First-principles data

TaNb$_{6}$Pd (Pm$\bar{3}$)
functional: DFT (PBEsol)
remark: doubtful
intrinsic resistivity at 300 K: 146 μΩ cm

ordered Sc$_{0.25}$Al$_{0.75}$N (Amm2), -2.4% [010] uniaxial strain, lateral dimensions fixed
functional: HSE06+BSE
binding energy E$_{bind}$ of the lowest momentum-direct exciton: 0.391 eV
BSE refractive index at 589 nm: 2.387

GeCu$_{2}$O$_{4}$ (C2/c), under uniaxial strain of +2.4% in the [100] direction
functional: DFT-LDA
magnetic moment: 0.0 μ_B/atom

Ag$_{3}$SO$_{4}$F (P$\bar{4}$3m), under uniaxial strain of -3% in the [110] direction
functional: HSE06 hybrid DFT
crystallographic density D$_{x}$: 5.649 g/cc
mean NN distance: 1.925 Å
shortest center-to-vertex distance in the O coordination polyhedron: 1.476 Å
maximum first-shell bond length around oxygen: 1.481 Å
mean transverse normal strain: 1.414 %

ordered Cd$_{0.25}$Zn$_{0.75}$Se$_{0.75}$Te$_{0.25}$ (R3m)
functional: DFT-LDA
volume: 25 Å³ per atom

CaLaAuCu (F$\bar{4}$3m)
functional: r2SCAN meta-GGA
intrinsic resistivity at 300 K: 30 μΩ cm

Li$_{2}$TlAlSe$_{2}$S$_{2}$ (C2)
functional: r2SCAN0
volume: 23 Å³ per atom

Zr$_{3}$CuZn$_{2}$ (P4/mmm), lattice parameters set to Ti$_{3}$CuZn$_{2}$ values
functional: MACE-MPA-0 (machine-learned potential)
wavenumber of the lowest-lying optical phonon at the Brillouin zone centre (negative if imaginary): 99.79 cm⁻¹

ordered Rb$_{0.8}$Li$_{0.2}$H (R$\bar{3}$m)
functional: r2SCAN meta-GGA
remark: doubtful
m$_{e}$*: 0.49 m0

Ti$_{2}$Nb$_{2}$Ru (R$\bar{3}$m)
functional: r2SCAN meta-GGA
wavenumber of the lowest-lying optical phonon at the Brillouin zone centre (negative if imaginary): 159.9 cm⁻¹

NaAuF$_{6}$ (R$\bar{3}$)
functional: r2SCAN+D3(BJ)-ATM
m$_{h}$* (harmonic average over directions): 3.698 m0

HgSb2 (P-3m1)
functional: AM05
volume: 28 Å³ per atom

ordered Hf$_{0.5}$Zr$_{0.5}$C (Pmmn)
functional: r2SCAN meta-GGA
formation energy: -1.1 eV/atom

Hg₂SSe₄TeZn₄ (C2)
functional: HSE06 hybrid DFT
unit-cell edge length a: 5.863 Å
b lattice parameter: 17.77 Å
lattice constant c: 5.862 Å
crystallographic density D$_{x}$: 6.189 g/cc
mean NN distance: 2.484 Å
β (conventional cell): 90.20 deg

chalcopyrite BeGeN$_{2}$, biaxial ε$_{∥}$ = +1.6%, (001) plane
functional: DFT-LDA
strain-induced change in total energy: 4.616 meV atom⁻¹
mean in-plane stress (negative in compression): 5.439 GPa

Pb$_{5}$Ge$_{2}$S$_{5}$Se$_{2}$ (R3m)
functional: r2SCAN meta-GGA
volume: 26 Å³ per atom

AgBiF$_{4}$ (P4/mmm)
functional: DFT (PBEsol)
formation energy: -1.9 eV/atom

ScInAl2N4 (R3m)
functional: r2SCAN meta-GGA
m$_{e}$*: 0.62 m0

Al (aluminum) (P6/mmm)
functional: DFT (PBEsol)
wavenumber of the lowest-lying optical phonon at the Brillouin zone centre (negative if imaginary): -78.37 cm⁻¹

ReRh$_{2}$ (Cmcm)
functional: AM05
formation energy: -0.2 eV/atom

ordered Cd$_{2}$Sn$_{0.5}$Si$_{0.5}$O$_{4}$ (F$\bar{4}$3m)
functional: r2SCAN meta-GGA
remark: without LO-TO splitting
highest phonon wavenumber at q = 0 (without LO–TO splitting): 767 cm⁻¹

ZrRuFeSn (F$\bar{4}$3m), under uniaxial strain of +0.8% in the [110] direction
functional: r2SCAN meta-GGA
strain-induced change in total energy: 0.873 meV atom⁻¹
axial stress under uniaxial loading (tensile positive): 2.194 GPa

Li$_{4}$ZnN$_{2}$ (R$\bar{3}$m)
functional: PET-OMAD-S (machine-learned potential)
volume: 10 Å³ per atom

hexagonal close-packed magnesium metal
functional: AM05
basal-plane ρλ: 9.710 10⁻¹⁶ Ω m²
ρ × λ parallel to the c axis: 9.165 10⁻¹⁶ Ω m²

TiN (titanium mononitride) (P$\bar{6}$2m)
functional: r2SCAN meta-GGA
wavenumber of the lowest-lying optical phonon at the Brillouin zone centre (negative if imaginary): 182.5 cm⁻¹

In3Ga (Pm-3m), on the lattice of In3Sn
functional: r2SCAN meta-GGA
mean NN distance: 3.365 Å
average Ga-site bond length (12 nearest neighbors): 3.365 Å

CuHgGaTe$_{3}$ (Cm)
functional: DFT (PBEsol)
wavenumber of the lowest-lying optical phonon at the Brillouin zone centre (negative if imaginary): 30.03 cm⁻¹
average lattice thermal conductivity at room temperature: 2.953 W/(m·K)
average κ$_{L}$ at room temperature (isotopically pure): 2.974 W/(m·K)

B$_{4}$P$_{2}$AsSb (P$\bar{4}$m2)
functional: GFN1-xTB (tight binding)
m$_{e}$*: 0.50 m0

Ti3Ni (P4/mmm)
functional: DFT (PBEsol)
volume: 15 Å³ per atom

rock-salt GaN (Fm-3m), -2% biaxial strain in the (111) plane
functional: GFN1-xTB (tight binding)
remark: without LO-TO splitting
highest phonon wavenumber at q = 0 (without LO–TO splitting): 130 cm⁻¹
experimental value: unstrained GaN (F-43m): highest zone-centre phonon = 552 cm⁻¹

Cs3KPb4O6 (R3)
functional: DFT (PBEsol)
static ε$_{r}$: 11

CaAgGaAl$_{2}$ (I4mm)
functional: SCAN+rVV10
formation energy: -0.4 eV/atom